Relaxed structures from a DFT study of Ga on Pb's site in PbS (Fm-3m)

They can include metastable forms and reference structures, such as a clean host or a free molecule. Learned potentials proposed many of the starting structures, and made any amorphous part.

A periodic cell (GaPb26S27, charge -1), relaxed in r2SCAN+rVV10:
54
Lattice="8.9129 0 -8.9129 0 8.9129 -8.9129 8.9129 8.9129 0" pbc="T T T"
Ga 8.924 8.929 -17.812
Pb 14.887 14.885 -17.821
Pb 8.914 5.971 -14.88
Pb 5.973 8.914 -14.88
S 11.881 11.882 -14.867
S 14.849 14.849 -14.859
S 8.908 8.91 -14.836
S 8.916 5.926 -11.901
Pb 11.89 5.947 -11.877
Pb 5.959 5.952 -11.875
S 5.945 8.912 -11.896
Pb 8.92 8.916 -11.891
S 11.901 8.914 -11.909
Pb 14.886 8.917 -11.85
Pb 5.953 11.877 -11.877
S 8.92 11.895 -11.898
Pb 11.881 11.88 -11.882
S 14.861 11.89 -11.888
Pb 8.924 14.884 -11.853
S 11.888 14.851 -11.9
Pb 5.968 2.949 -8.916
Pb 11.855 2.949 -8.917
S 8.914 2.98 -8.921
S 5.938 5.932 -8.919
Pb 8.922 5.936 -8.912
S 11.89 5.926 -8.925
Pb 2.95 5.974 -8.915
S 2.999 8.91 -8.926
Pb 5.943 8.921 -8.909
S 8.911 8.901 -8.928
Pb 11.894 8.918 -8.919
S 14.823 8.915 -8.913
S 5.937 11.9 -8.913
Pb 8.912 11.891 -8.92
S 11.892 11.894 -8.927
S 8.913 14.824 -8.923
Pb 8.911 2.947 -5.975
S 2.968 5.931 -5.956
Pb 2.948 8.917 -5.974
Pb 11.874 11.875 -5.954
S 5.939 2.977 -5.942
S 8.911 5.926 -5.947
Pb 11.88 5.949 -5.949
Pb 5.951 5.95 -5.946
S 5.925 8.916 -5.934
Pb 8.912 8.913 -5.936
S 11.888 8.905 -5.947
Pb 5.942 11.88 -5.947
S 8.909 11.894 -5.941
Pb 0.006 2.948 -2.95
S 2.982 2.976 -2.986
S 5.946 5.937 -2.977
S 8.922 8.911 -3.014
Pb 2.951 0.002 -2.947

A periodic cell (GaPb26S27, charge +1), relaxed in r2SCAN+rVV10:
54
Lattice="8.9129 0 -8.9129 0 8.9129 -8.9129 8.9129 8.9129 0" pbc="T T T"
Pb 11.919 11.896 -17.779
S 8.97 8.911 -15.044
S 11.861 11.879 -14.882
S 14.839 14.856 -14.932
Pb 5.959 8.916 -14.846
Pb 8.969 11.895 -14.828
Pb 11.946 14.858 -14.804
S 8.863 5.942 -11.951
S 8.863 11.849 -11.955
Pb 5.977 5.943 -11.862
Pb 2.987 8.919 -11.876
S 5.883 8.904 -11.945
Pb 8.929 8.919 -11.914
S 11.841 8.907 -11.876
Pb 5.977 11.891 -11.859
Pb 11.922 11.891 -11.85
S 14.8 11.857 -11.942
S 11.813 14.857 -11.905
S 8.764 8.929 -9.067
S 8.832 2.151 -8.998
S 5.88 5.945 -8.97
S 5.876 11.846 -8.969
S 8.832 15.681 -8.997
Pb 3.012 5.942 -8.865
S 11.793 5.955 -8.937
Pb 8.944 6.083 -8.893
Pb 14.891 6.052 -8.883
S 2.786 8.912 -8.862
Pb 5.921 8.919 -8.906
Pb 11.919 8.916 -8.864
S 14.665 8.905 -8.925
Pb 8.944 11.782 -8.89
Pb 14.888 11.784 -8.883
S 11.795 11.862 -8.937
Ga 0.493 8.916 -8.425
S 5.925 2.956 -6.017
S 2.947 5.941 -5.97
S 8.895 5.956 -6.041
S 5.955 8.908 -5.993
S 8.895 11.864 -6.04
Pb 3.032 2.982 -5.889
Pb 0.054 5.943 -5.908
Pb 5.985 5.947 -5.909
Pb 8.969 8.918 -5.913
S 11.91 8.91 -5.922
Pb 5.984 11.892 -5.912
Pb 3.116 8.919 -5.805
S 8.908 8.905 -3.166
S 2.902 2.956 -2.993
S 5.887 5.947 -3.029
Pb 3.012 5.945 -2.936
Pb 8.951 6.054 -2.942
Pb 6.029 8.917 -2.898
Pb 8.952 11.782 -2.946

A periodic cell (GaPb26S27, charge -1), relaxed in r2SCAN+rVV10:
54
Lattice="8.9129 0 -8.9129 0 8.9129 -8.9129 8.9129 8.9129 0" pbc="T T T"
Pb 11.904 11.884 -17.782
Pb 14.927 14.905 -17.776
Ga 9.026 8.983 -17.702
S 8.858 8.921 -14.921
S 11.827 11.89 -14.908
S 14.795 14.851 -14.898
Pb 8.962 5.997 -14.842
Pb 6.023 8.936 -14.832
Pb 11.922 8.936 -14.819
Pb 8.962 11.884 -14.83
Pb 14.908 11.902 -14.809
Pb 11.924 14.889 -14.815
S 8.868 5.933 -11.951
S 11.848 8.915 -11.952
S 8.864 11.901 -11.953
S 5.881 8.916 -11.943
Pb 8.967 8.936 -11.867
S 14.808 11.892 -11.93
S 11.835 14.855 -11.938
Pb 8.964 2.971 -11.817
Pb 5.997 5.971 -11.83
Pb 11.933 5.969 -11.83
Pb 2.999 8.937 -11.804
Pb 14.94 8.941 -11.799
Pb 6.001 11.898 -11.823
Pb 11.929 11.905 -11.827
Pb 8.963 14.906 -11.813
S 8.859 2.975 -8.964
S 5.874 5.931 -8.956
S 11.828 5.931 -8.968
S 2.919 8.92 -8.963
S 8.826 8.894 -9.006
S 14.745 8.918 -8.955
S 5.873 11.902 -8.953
S 11.829 11.898 -8.968
S 8.862 14.818 -8.963
Pb 6.013 2.974 -8.863
Pb 8.949 5.946 -8.879
Pb 2.985 5.99 -8.867
Pb 5.959 8.932 -8.86
Pb 11.912 8.937 -8.869
Pb 8.949 11.91 -8.88
S 5.882 2.981 -5.983
S 2.917 5.938 -5.993
S 8.856 5.932 -5.998
S 5.872 8.915 -5.973
S 11.83 8.916 -5.994
S 8.852 11.902 -5.999
Pb 3.011 2.986 -5.9
Pb 5.997 5.97 -5.896
Pb 8.962 8.935 -5.909
S 8.867 8.92 -3.076
S 2.925 2.98 -3.028
S 5.897 5.943 -3.014

A periodic cell (GaPb63S64, charge -1), relaxed in r2SCAN+rVV10:
128
Lattice="-11.8838 0 11.8838 0 11.8838 11.8838 -11.8838 11.8838 0" pbc="T T T"
Pb -2.942 2.941 0.004
Pb -5.942 5.942 0.003
Pb -8.944 8.944 0.003
Pb -2.942 0.002 2.944
Pb 0 2.944 2.945
Pb -11.882 8.944 2.941
Pb -8.942 11.885 2.944
S -2.97 2.971 2.972
S -5.942 5.943 2.975
S -8.913 8.915 2.972
S -11.886 11.884 2.983
Pb -5.941 0.001 5.944
S -5.941 2.973 5.944
Pb -11.883 5.942 5.944
S -8.911 5.943 5.944
Pb -5.94 5.944 5.946
S -2.97 5.943 5.946
Pb -14.849 8.919 5.942
S -11.882 8.909 5.94
Pb -8.916 8.92 5.94
S -5.94 8.913 5.945
S -14.857 11.884 5.94
Pb -11.882 11.886 5.908
S -8.908 11.885 5.939
Pb -5.94 11.885 5.945
Pb -14.848 14.85 5.941
S -11.883 14.86 5.94
Pb -8.918 14.85 5.94
Pb -11.883 17.827 5.945
Pb -8.943 0.002 8.945
Pb -11.882 2.939 8.944
S -8.913 2.971 8.916
Pb -14.849 5.939 8.921
S -11.882 5.937 8.912
Pb -8.916 5.939 8.921
S -5.94 5.943 8.915
Pb -17.827 8.919 8.921
S -14.856 8.91 8.913
Pb -11.882 8.918 8.922
S -8.906 8.91 8.912
Pb -5.934 8.918 8.921
S -2.967 8.915 8.919
S -17.829 11.885 8.912
Pb -14.848 11.884 8.921
S -11.882 11.884 8.915
Pb -8.917 11.884 8.92
S -5.935 11.885 8.912
Pb -2.935 11.884 8.949
Pb -17.829 14.851 8.921
S -14.857 14.86 8.912
Pb -11.882 14.85 8.919
S -8.908 14.86 8.911
Pb -5.937 14.852 8.921
Pb -14.848 17.832 8.922
S -11.882 17.83 8.912
Pb -8.916 17.831 8.921
Pb -11.882 20.832 8.95
Pb -8.941 2.943 11.886
S -11.883 2.982 11.886
S -14.858 5.938 11.887
Pb -11.883 5.907 11.887
S -8.908 5.938 11.886
S -17.829 8.91 11.887
Pb -14.848 8.918 11.887
S -11.883 8.914 11.886
Pb -8.918 8.919 11.886
S -5.936 8.91 11.887
Ga -23.762 11.896 11.897
S -20.783 11.884 11.884
Pb -17.861 11.886 11.887
S -14.852 11.884 11.886
Pb -11.883 11.883 11.885
S -8.917 11.884 11.885
Pb -5.904 11.885 11.888
S -2.988 11.885 11.888
Pb -14.85 14.85 11.887
S -11.883 14.848 11.885
S -17.829 14.86 11.887
Pb -8.918 14.851 11.885
S -5.938 14.859 11.886
Pb -17.825 17.826 11.886
S -14.858 17.83 11.888
S -8.909 17.83 11.886
Pb -11.883 17.864 11.887
Pb -14.82 20.83 11.887
S -11.883 20.776 11.885
Pb -14.849 5.939 14.853
S -11.884 5.939 14.861
Pb -8.919 5.939 14.851
Pb -17.829 8.92 14.854
S -14.858 8.91 14.863
Pb -11.883 8.918 14.852
S -8.909 8.91 14.861
Pb -5.938 8.921 14.853
S -17.83 11.885 14.861
Pb -14.849 11.885 14.852
S -11.884 11.884 14.851
Pb -8.916 11.884 14.852
S -5.938 11.885 14.861
Pb -5.938 14.849 14.851
S -20.798 14.855 14.855
Pb -17.83 14.851 14.852
S -14.858 14.859 14.861
Pb -11.885 14.85 14.851
S -8.91 14.859 14.86
S -17.825 17.827 14.858
Pb -14.848 17.83 14.853
S -11.884 17.829 14.861
Pb -8.919 17.831 14.851
S -14.852 20.799 14.857
Pb -14.848 8.919 17.835
S -11.882 8.909 17.832
Pb -8.917 8.921 17.832
S -14.857 11.885 17.833
S -8.908 11.885 17.831
Pb -8.918 14.849 17.832
S -17.825 14.857 17.828
Pb -14.848 14.851 17.833
S -11.883 14.859 17.831
S -20.795 17.827 17.828
Pb -17.824 17.827 17.829
S -14.854 17.826 17.829
S -17.824 20.797 17.829
Pb -11.882 11.885 17.867
S -11.88 11.884 20.779
S -14.852 14.854 20.802
S -17.824 17.827 20.799
S -20.796 20.799 20.801

A periodic cell (GaPb63S64, charge +1), relaxed in r2SCAN+rVV10:
128
Lattice="-11.8838 0 11.8838 0 11.8838 11.8838 -11.8838 11.8838 0" pbc="T T T"
Pb -8.903 8.915 0.026
Ga -11.361 11.887 0.529
S -11.807 11.887 2.826
Pb -5.93 2.973 2.994
S -2.965 2.963 2.972
Pb -8.9 5.943 2.989
S -5.937 5.944 2.978
Pb -2.966 5.941 2.982
Pb -11.865 8.915 2.986
S -8.911 8.918 2.98
Pb -5.922 8.905 2.996
Pb -8.794 11.886 3.096
S -2.966 5.945 5.948
S -11.881 8.922 5.901
S -14.86 11.888 5.942
S -11.881 14.854 5.901
Pb -8.897 2.972 5.96
S -5.941 2.976 5.95
Pb -2.976 2.974 5.952
Pb -11.884 5.933 5.968
S -8.913 5.944 5.953
Pb -5.925 5.946 5.964
Pb -14.858 8.917 5.952
Pb -8.895 8.906 5.968
S -5.941 8.916 5.951
Pb -2.97 8.913 5.961
Pb -17.811 11.888 5.963
Pb -11.865 11.886 6.028
S -8.916 11.887 5.984
Pb -5.901 11.887 5.988
Pb -11.883 17.841 5.969
S -11.895 11.888 8.829
S -8.919 2.964 8.925
Pb -14.85 5.932 8.924
Pb -8.91 5.941 8.925
S -5.943 5.945 8.924
S -11.883 5.953 8.919
Pb -2.966 5.959 8.924
Pb -17.823 8.918 8.917
S -14.857 8.913 8.919
Pb -11.883 8.889 8.888
S -8.917 8.912 8.925
Pb -5.929 8.914 8.921
S -2.97 8.927 8.921
S -17.833 11.888 8.917
Pb -14.87 11.887 8.905
Pb -8.901 11.887 8.937
S -5.936 11.888 8.906
Pb -17.823 14.858 8.916
S -14.857 14.863 8.919
Pb -11.882 14.887 8.888
S -8.918 14.862 8.924
S -11.883 17.823 8.918
Pb -8.909 17.833 8.924
Pb -2.937 11.887 8.953
S -11.906 2.184 11.868
Pb -17.805 5.933 11.891
S -14.856 5.951 11.892
Pb -11.879 6.034 11.894
S -8.942 5.96 11.896
S -11.897 8.816 11.878
S -17.872 8.922 11.893
Pb -14.886 8.887 11.892
Pb -8.878 8.909 11.897
S -5.923 8.914 11.895
Pb -2.961 9.019 11.901
Pb -17.747 11.887 11.909
S -14.945 11.887 11.883
Pb -11.871 11.887 11.9
S -9.051 11.888 11.899
Pb -5.942 11.887 11.899
S -3.147 11.887 11.904
Pb -2.961 14.756 11.9
Pb -20.789 14.858 11.909
S -17.872 14.854 11.893
Pb -14.887 14.888 11.892
Pb -8.878 14.865 11.896
S -5.923 14.861 11.895
S -11.897 14.959 11.878
Pb -11.879 17.741 11.894
Pb -17.805 17.841 11.891
S -14.857 17.823 11.892
S -8.942 17.815 11.895
S -11.905 21.589 11.867
S -20.948 11.887 11.966
S -11.875 11.888 14.721
S -11.878 5.96 14.833
Pb -2.994 11.887 14.836
S -11.877 17.815 14.832
S -14.849 8.913 14.857
Pb -11.877 8.909 14.898
S -8.915 8.92 14.859
S -17.789 11.887 14.861
Pb -14.837 11.888 14.876
Pb -8.904 11.887 14.87
S -5.926 11.888 14.863
Pb -23.748 14.858 14.869
S -20.795 14.856 14.863
Pb -17.806 14.869 14.88
S -14.849 14.863 14.856
Pb -11.877 14.866 14.897
S -8.915 14.855 14.859
Pb -20.783 17.831 14.873
S -17.821 17.831 14.862
Pb -14.85 17.833 14.865
Pb -17.814 20.801 14.878
S -14.85 20.81 14.856
S -14.871 11.887 17.839
Pb -11.876 11.887 17.83
S -8.913 11.887 17.848
S -17.824 14.858 17.835
Pb -14.853 14.861 17.845
S -20.797 17.831 17.836
Pb -17.809 17.829 17.848
S -14.851 17.83 17.832
Pb -20.781 20.801 17.844
S -17.825 20.799 17.834
S -11.88 8.914 17.851
Pb -20.778 14.868 17.852
S -11.88 14.861 17.851
S -11.873 11.887 20.627
Pb -11.875 9.018 20.812
Pb -8.937 11.887 20.78
S -14.855 14.848 20.804
Pb -11.874 14.757 20.812
Pb -17.813 14.862 20.805
S -17.827 17.83 20.808
S -20.803 20.81 20.809

A periodic cell (GaPb26S27, charge -1), relaxed in r2SCAN+rVV10:
54
Lattice="8.9129 0 -8.9129 0 8.9129 -8.9129 8.9129 8.9129 0" pbc="T T T"
Ga 8.977 8.929 -17.737
Pb 6.028 8.916 -14.85
S 8.872 8.896 -14.937
Pb 8.975 11.863 -14.856
S 11.84 11.869 -14.934
S 14.81 14.833 -14.92
Pb 11.938 14.866 -14.841
S 8.881 5.91 -11.974
S 5.901 8.897 -11.956
S 11.869 8.897 -11.968
S 8.88 11.88 -11.971
S 14.818 11.872 -11.955
S 11.854 14.835 -11.962
Pb 6.015 5.952 -11.851
Pb 8.978 8.915 -11.891
Pb 11.946 11.883 -11.853
Pb 3.006 8.918 -11.826
Pb 6.014 11.881 -11.85
Pb 8.979 14.886 -11.832
S 8.878 2.966 -8.988
S 5.892 5.916 -8.985
S 11.85 5.913 -8.992
S 2.974 8.895 -8.979
S 8.865 8.891 -9.021
S 14.79 8.901 -8.974
S 5.886 11.883 -8.984
S 11.847 11.878 -8.993
S 8.876 14.816 -8.988
Pb 6.032 2.952 -8.889
Pb 8.97 5.932 -8.901
Pb 3.007 5.973 -8.892
Pb 5.979 8.917 -8.892
Pb 11.93 8.915 -8.897
Pb 3.007 11.858 -8.893
Pb 8.965 11.893 -8.896
Pb 6.03 14.88 -8.889
S 5.892 2.961 -6.012
S 2.928 5.92 -6.019
S 8.872 5.91 -6.019
S 5.886 8.898 -5.997
S 11.849 8.893 -6.012
S 8.867 11.878 -6.021
Pb 3.024 2.967 -5.928
Pb 6.01 5.95 -5.926
Pb 0.063 5.968 -5.947
Pb 3.014 8.914 -5.946
Pb 8.973 8.914 -5.938
Pb 6.01 11.882 -5.926
S 2.937 2.96 -3.055
S 8.887 8.896 -3.096
S 5.909 5.921 -3.042
Pb 0.062 2.945 -2.92
Pb 3.033 5.95 -2.942
Pb 6.039 8.915 -2.922

A periodic cell (GaPb63S64, charge -1), relaxed in r2SCAN+rVV10:
128
Lattice="-11.8838 0 11.8838 0 11.8838 11.8838 -11.8838 11.8838 0" pbc="T T T"
Pb -2.908 2.948 0.04
Pb -5.91 5.948 0.041
Ga -11.828 11.9 0.098
Pb -5.91 2.973 3.005
S -2.942 2.979 3.008
Pb -8.887 5.95 3.004
S -5.915 5.949 3.011
Pb -11.854 8.946 2.986
S -8.886 8.921 3.006
Pb -14.796 11.891 2.986
S -11.866 11.891 2.981
Pb -8.902 11.892 2.989
Pb -11.854 14.839 2.989
Pb -11.854 11.891 5.94
Pb -8.888 2.972 5.983
S -5.914 2.98 5.978
Pb -11.851 5.946 5.983
S -8.881 5.948 5.977
Pb -5.909 5.949 5.983
S -2.942 5.95 5.979
Pb -14.819 8.925 5.979
S -11.855 8.917 5.969
Pb -8.885 8.922 5.979
S -5.912 8.919 5.98
Pb -17.796 11.891 5.983
S -14.833 11.891 5.965
S -8.886 11.892 5.968
Pb -5.906 11.891 5.986
Pb -14.82 14.857 5.98
S -11.855 14.865 5.97
Pb -8.883 14.86 5.981
Pb -11.852 17.837 5.985
S -11.855 5.943 8.944
S -14.83 8.916 8.946
S -8.881 8.918 8.947
S -2.943 8.919 8.95
S -17.812 11.891 8.943
S -11.868 11.89 8.928
S -5.916 11.891 8.941
S -14.829 14.866 8.947
S -8.881 14.865 8.948
S -11.855 17.837 8.943
Pb -11.853 2.945 8.987
S -8.885 2.978 8.95
Pb -14.816 5.946 8.959
Pb -8.888 5.947 8.956
S -5.913 5.95 8.95
Pb -17.797 8.925 8.957
Pb -11.854 8.92 8.953
Pb -5.906 8.928 8.96
Pb -20.794 11.891 8.984
Pb -14.822 11.89 8.953
Pb -8.883 11.891 8.957
Pb -2.902 11.891 8.988
Pb -17.796 14.857 8.957
Pb -11.854 14.86 8.956
Pb -5.907 14.854 8.96
Pb -14.815 17.836 8.96
Pb -8.889 17.836 8.957
Pb -11.854 20.84 8.988
S -11.863 2.988 11.916
S -14.832 5.944 11.921
Pb -11.857 5.91 11.92
S -8.883 5.946 11.919
S -17.808 8.917 11.921
Pb -14.821 8.922 11.921
S -11.865 8.922 11.912
Pb -8.888 8.928 11.92
S -5.915 8.916 11.921
Pb -20.792 8.95 11.923
S -20.78 11.89 11.914
Pb -17.836 11.891 11.923
S -14.838 11.89 11.908
Pb -11.855 11.891 11.918
S -8.905 11.89 11.909
Pb -5.877 11.891 11.921
S -2.981 11.891 11.913
Pb -20.79 14.836 11.923
S -17.807 14.865 11.922
Pb -14.819 14.859 11.921
S -11.864 14.853 11.912
Pb -8.889 14.854 11.92
S -5.915 14.867 11.921
Pb -17.792 17.836 11.924
S -14.832 17.837 11.921
S -8.883 17.835 11.919
Pb -11.856 17.872 11.92
Pb -14.79 20.837 11.923
S -11.863 20.782 11.915
Pb -14.821 5.947 14.889
S -11.857 5.947 14.892
Pb -17.796 8.922 14.891
S -14.828 8.918 14.895
Pb -11.855 8.929 14.887
S -8.884 8.92 14.892
S -17.809 11.891 14.891
Pb -14.816 11.89 14.889
S -11.868 11.89 14.861
Pb -8.893 11.891 14.882
S -5.92 11.891 14.891
S -20.77 14.862 14.89
Pb -17.795 14.86 14.892
S -14.828 14.864 14.895
Pb -11.856 14.853 14.886
S -8.884 14.862 14.892
Pb -20.77 17.834 14.889
S -17.798 17.834 14.895
Pb -14.82 17.835 14.888
S -11.856 17.834 14.893
Pb -17.794 20.81 14.888
S -14.826 20.804 14.892
Pb -14.816 8.928 17.869
S -11.855 8.915 17.862
S -14.836 11.891 17.859
Pb -11.856 11.891 17.898
S -8.884 11.891 17.857
S -17.796 14.864 17.864
Pb -14.816 14.854 17.869
S -11.855 14.867 17.862
S -20.765 17.834 17.861
Pb -17.793 17.833 17.867
S -14.825 17.832 17.862
Pb -20.773 20.811 17.867
S -17.798 20.803 17.862
S -11.866 11.89 20.781
S -14.826 14.863 20.834
S -17.797 17.832 20.834
S -20.768 20.804 20.834

A periodic cell (GaPb26S27, charge +1), relaxed in r2SCAN+rVV10 with forces of up to 0.30 eV/Å left:
54
Lattice="8.9129 0 -8.9129 0 8.9129 -8.9129 8.9129 8.9129 0" pbc="T T T"
Pb 12.027 12.028 -17.799
Ga 9.52 9.522 -17.217
S 8.919 8.942 -15.183
S 11.835 11.866 -14.903
S 14.82 14.84 -14.909
Pb 14.887 11.901 -14.804
Pb 11.94 14.858 -14.801
Pb 8.944 12.029 -14.712
S 8.864 5.932 -11.947
S 5.882 8.901 -11.941
S 11.827 8.9 -11.883
S 8.864 11.875 -11.896
Pb 11.937 11.9 -11.854
S 14.808 11.856 -11.929
S 11.828 14.84 -11.916
Pb 5.984 5.943 -11.845
Pb 11.924 5.962 -11.841
Pb 8.916 8.896 -11.842
Pb 14.965 8.926 -11.777
Pb 5.977 11.902 -11.849
Pb 8.956 14.912 -11.779
S 8.772 8.747 -9.051
S 5.878 5.933 -8.958
S 5.928 11.873 -8.959
S 8.886 2.611 -8.939
Pb 5.921 2.947 -8.866
Pb 2.971 5.915 -8.857
Pb 8.936 5.957 -8.893
S 11.816 5.972 -8.944
S 2.641 8.942 -8.902
Pb 5.982 8.898 -8.913
Pb 11.977 8.929 -8.875
S 14.78 8.917 -8.928
S 11.864 11.912 -8.946
Pb 8.957 11.958 -8.869
S 8.876 14.752 -8.947
Pb 6.048 14.909 -8.872
S 5.91 2.954 -5.993
S 2.939 5.925 -5.972
S 8.878 5.974 -6.008
S 5.943 8.901 -5.995
S 8.876 11.912 -5.961
Pb 5.936 0.012 -5.942
Pb 3.035 2.998 -5.879
Pb 0.058 5.912 -5.945
Pb 5.986 5.962 -5.902
S 11.88 8.904 -5.946
Pb 3.133 8.911 -5.781
Pb 8.955 8.93 -5.849
Pb 2.972 0.014 -2.978
Pb 0.05 2.945 -2.997
S 2.918 2.956 -3.001
S 5.89 5.937 -3.019
S 8.893 8.918 -3.047

A periodic cell (GaPb26S27, charge +1), relaxed in HSE06:
54
Lattice="8.9129 0 -8.9129 0 8.9129 -8.9129 8.9129 8.9129 0" pbc="T T T"
Pb 11.931 11.885 -17.775
S 8.972 8.91 -15.037
S 11.86 11.879 -14.884
S 14.833 14.859 -14.935
Pb 5.95 8.918 -14.837
Pb 8.973 11.885 -14.817
Pb 11.95 14.857 -14.8
S 8.857 5.944 -11.958
S 8.858 11.845 -11.964
Pb 2.998 8.919 -11.885
S 5.883 8.903 -11.946
Pb 8.933 8.921 -11.911
S 11.839 8.906 -11.885
S 14.796 11.85 -11.946
S 11.81 14.859 -11.91
Pb 5.987 5.942 -11.849
Pb 5.987 11.893 -11.849
Pb 11.928 11.892 -11.847
S 8.759 8.93 -9.072
S 8.825 2.147 -9.007
S 5.873 5.945 -8.974
S 5.867 11.844 -8.974
S 8.823 15.685 -9.008
Pb 3.026 5.952 -8.861
S 11.784 5.954 -8.941
Pb 8.953 6.113 -8.882
Pb 14.892 6.067 -8.871
S 2.794 8.91 -8.86
Pb 5.923 8.922 -8.902
Pb 11.924 8.917 -8.869
S 14.638 8.907 -8.927
Pb 8.954 11.75 -8.879
Pb 14.891 11.774 -8.872
S 11.787 11.862 -8.94
Ga 0.497 8.916 -8.422
S 5.92 2.952 -6.021
S 2.946 5.94 -5.972
S 8.891 5.954 -6.048
S 5.948 8.906 -5.992
S 8.891 11.863 -6.046
Pb 3.036 2.983 -5.886
Pb 5.99 5.945 -5.905
Pb 0.06 5.952 -5.895
Pb 8.965 8.918 -5.909
S 11.907 8.909 -5.925
Pb 5.988 11.892 -5.908
Pb 3.115 8.92 -5.808
S 8.905 8.907 -3.195
S 2.898 2.952 -2.998
S 5.883 5.952 -3.033
Pb 3.017 5.946 -2.931
Pb 8.963 6.068 -2.941
Pb 6.024 8.918 -2.902
Pb 8.963 11.774 -2.944

A periodic cell (GaPb26S27, charge -1), relaxed in HSE06:
54
Lattice="8.9129 0 -8.9129 0 8.9129 -8.9129 8.9129 8.9129 0" pbc="T T T"
Ga 8.923 8.924 -17.818
S 11.884 11.88 -14.867
S 14.849 14.853 -14.857
S 8.904 8.911 -14.825
S 8.919 5.927 -11.903
Pb 5.965 5.954 -11.867
Pb 11.886 5.952 -11.88
S 5.938 8.915 -11.894
Pb 8.921 8.914 -11.889
S 11.909 8.913 -11.907
Pb 5.957 11.881 -11.878
S 8.921 11.893 -11.896
Pb 11.878 11.877 -11.878
S 14.859 11.885 -11.887
S 11.89 14.85 -11.899
Pb 8.92 14.887 -11.85
Pb 5.973 2.95 -8.912
S 8.916 2.996 -8.918
S 5.931 5.932 -8.915
Pb 8.917 5.94 -8.913
S 11.892 5.927 -8.932
Pb 2.946 5.973 -8.91
S 3.015 8.911 -8.929
Pb 5.944 8.914 -8.909
S 8.909 8.906 -8.923
Pb 11.892 8.916 -8.915
S 14.804 8.917 -8.916
S 5.936 11.894 -8.917
Pb 8.914 11.895 -8.917
S 11.893 11.89 -8.928
S 8.915 14.805 -8.922
Pb 5.983 14.886 -8.911
Pb 5.975 0.005 -5.973
Pb 8.909 2.947 -5.973
S 2.971 5.931 -5.954
Pb 0.008 5.969 -5.971
Pb 11.875 5.956 -5.953
Pb 2.945 8.911 -5.974
Pb 5.953 11.877 -5.952
Pb 11.872 11.879 -5.957
S 5.934 2.977 -5.941
Pb 5.953 5.949 -5.948
S 8.905 5.928 -5.946
S 5.926 8.912 -5.934
Pb 8.915 8.914 -5.935
S 11.885 8.911 -5.947
S 8.911 11.89 -5.943
S 2.98 2.977 -2.987
S 5.94 5.939 -2.979
S 8.923 8.912 -3.034
Pb 2.942 0.001 -2.943
Pb 0.003 2.946 -2.948
Pb 5.983 8.914 -2.938
Pb 2.942 2.946 -0.005

A periodic cell (GaPb26S27, charge +1), relaxed in DD-RSH-CAM:
54
Lattice="8.9129 0 -8.9129 0 8.9129 -8.9129 8.9129 8.9129 0" pbc="T T T"
Pb 11.926 11.887 -17.775
S 8.971 8.911 -15.035
S 11.861 11.878 -14.883
S 14.836 14.859 -14.936
Pb 5.954 8.918 -14.839
Pb 8.972 11.887 -14.822
Pb 11.95 14.859 -14.8
S 8.857 5.945 -11.956
S 8.858 11.843 -11.962
Pb 5.986 5.942 -11.851
Pb 2.995 8.919 -11.881
S 5.882 8.903 -11.947
Pb 8.932 8.92 -11.91
S 11.84 8.906 -11.882
S 14.796 11.849 -11.946
Pb 5.985 11.892 -11.851
S 11.809 14.859 -11.907
Pb 11.927 11.891 -11.846
S 8.764 8.931 -9.067
S 8.825 2.165 -9.007
S 5.875 5.946 -8.974
S 5.869 11.842 -8.974
S 8.822 15.667 -9.008
Pb 3.02 5.951 -8.861
S 11.782 5.956 -8.94
Pb 8.951 6.102 -8.885
Pb 14.892 6.059 -8.874
S 2.796 8.911 -8.862
Pb 5.924 8.921 -8.902
Pb 11.923 8.917 -8.867
S 14.651 8.906 -8.925
Pb 8.951 11.766 -8.882
Pb 14.891 11.781 -8.875
S 11.784 11.859 -8.939
Ga 0.488 8.916 -8.432
S 8.892 5.956 -6.05
S 5.923 2.952 -6.022
S 2.946 5.941 -5.971
S 5.951 8.906 -5.991
S 8.892 11.86 -6.048
Pb 3.036 2.982 -5.886
Pb 5.991 5.946 -5.905
Pb 0.06 5.95 -5.901
Pb 8.967 8.918 -5.91
S 11.907 8.909 -5.924
Pb 5.989 11.892 -5.908
Pb 3.115 8.92 -5.808
S 8.907 8.906 -3.183
S 2.897 2.953 -2.995
S 5.883 5.952 -3.033
Pb 3.016 5.946 -2.93
Pb 8.96 6.06 -2.941
Pb 6.026 8.918 -2.9
Pb 8.96 11.781 -2.944

A periodic cell (GaPb26S27, charge -1), relaxed in DD-RSH-CAM:
54
Lattice="8.9129 0 -8.9129 0 8.9129 -8.9129 8.9129 8.9129 0" pbc="T T T"
Ga 8.924 8.929 -17.812
Pb 14.887 14.885 -17.821
Pb 8.914 5.971 -14.88
Pb 5.973 8.914 -14.88
S 11.881 11.882 -14.867
S 14.849 14.849 -14.859
S 8.908 8.91 -14.836
S 8.916 5.926 -11.901
Pb 11.89 5.947 -11.877
Pb 5.959 5.952 -11.875
S 5.945 8.912 -11.896
Pb 8.92 8.916 -11.891
S 11.901 8.914 -11.909
Pb 14.886 8.917 -11.85
Pb 5.953 11.877 -11.877
S 8.92 11.895 -11.898
Pb 11.881 11.88 -11.882
S 14.861 11.89 -11.888
Pb 8.924 14.884 -11.853
S 11.888 14.851 -11.9
Pb 5.968 2.949 -8.916
Pb 11.855 2.949 -8.917
S 8.914 2.98 -8.921
S 5.938 5.932 -8.919
Pb 8.922 5.936 -8.912
S 11.89 5.926 -8.925
Pb 2.95 5.974 -8.915
S 2.999 8.91 -8.926
Pb 5.943 8.921 -8.909
S 8.911 8.901 -8.928
Pb 11.894 8.918 -8.919
S 14.823 8.915 -8.913
S 5.937 11.9 -8.913
Pb 8.912 11.891 -8.92
S 11.892 11.894 -8.927
S 8.913 14.824 -8.923
Pb 8.911 2.947 -5.975
S 2.968 5.931 -5.956
Pb 2.948 8.917 -5.974
Pb 11.874 11.875 -5.954
S 5.939 2.977 -5.942
S 8.911 5.926 -5.947
Pb 11.88 5.949 -5.949
Pb 5.951 5.95 -5.946
S 5.925 8.916 -5.934
Pb 8.912 8.913 -5.936
S 11.888 8.905 -5.947
Pb 5.942 11.88 -5.947
S 8.909 11.894 -5.941
Pb 0.006 2.948 -2.95
S 2.982 2.976 -2.986
S 5.946 5.937 -2.977
S 8.922 8.911 -3.014
Pb 2.951 0.002 -2.947
